formula	symmetry	experiment	method	volume [Å³ per atom]
lanthanum oxyiodide	P4/nmm	volume 26.12 Å³/atom (diffraction)	r2SCAN meta-GGA	28